Simulation summary

Rb2In2(Te4O10)(TeO3)2 (P-1) by LAK => mean atomic volume 18.1 A^3/atom; vs measured: volume 17.27 Å³/atom (298 K, diffraction)
γ-Si3N4 (Fd-3m) by PBEsol => heat of formation -1.14 eV/atom; vs measured: formation enthalpy -776 kJ/mol (powder, oxide melt drop solution calorimetry)